First-principles data

Within r2SCAN-L, rhombohedral SrNiCuGa in R3m, no. 160 is found to have a volume per atom of 20.1 Å3/atom.

orthorhombic Ti3MoSi2 in Fmm2, no. 42 was studied in MS-B86bl, where its volume per atom equals 15.2 Å3/atom.

Within rVV10, orthorhombic ordered ZnBr1.75Cl0.25 in Fmm2, no. 42 is found to have a volume per atom of 28.2 Å3/atom.

tetragonal ScRuIn in I4mm, no. 107 was studied in DFT (r2SCAN), where its volume per atom equals 18.1 Å3/atom.

Within optB86b-vdW+U, Sr2CuO2F2 in I4/mmm is found to have a volume per atom of 14.1 Å3/atom.

Within DFT (PBEsol), monoclinic Ba5Sb2P2 in Cc, no. 9 is found to have a volume per atom of 35.3 Å3/atom.

tetragonal Ba4GeP in P4/mmm, no. 123 was studied in hybrid DFT (HSE06), where its volume per atom equals 40.4 Å3/atom.

Within PET-MAD-S 1.6 (machine-learned potential), LuTaS4 in C2/c (+1% uniaxial strain along [001]) is found to have a volume per atom of 21.0 Å3/atom.

orthorhombic ordered Ga0.25Al0.75P0.5As0.5 in Pmm2, no. 25 (pressurized to 3 GPa) was studied in hybrid DFT (HSE06), where its volume per atom equals 20.9 Å3/atom.

Within LAK, NaGeO6I in P312 is found to have a volume per atom of 12.3 Å3/atom.

Experiment gives AgCNS (C2/c) a volume of 18.00 Å³/atom (293 K, diffraction). Within DFT (PBEsol), monoclinic AgCNS is found to have a volume per atom of 17.3 Å3/atom.

orthorhombic ordered Si0.5Sn0.5 in Imm2, no. 44 (uniaxial strain ε = -3% along [001]) was studied in GFN1-xTB (tight binding), where its volume per atom equals 28.5 Å3/atom.

Within DFT (PBEsol), orthorhombic ordered RbIn0.5Ga0.5H2 in Amm2, no. 38 is found to have a volume per atom of 21.2 Å3/atom.

Within SG4, PbS2 in Pnnm is found to have a volume per atom of 27.3 Å3/atom.

Within DFT (r2SCAN), hexagonal BaAuSi in P6_3/mmc, no. 194 is found to have a volume per atom of 27.2 Å3/atom.

Experiment gives Zr2Ni (I4/mcm) a volume of 18.32 Å³/atom (diffraction). Within DFT (PBEsol), C16 Zr2Ni is found to have a volume per atom of 17.7 Å3/atom.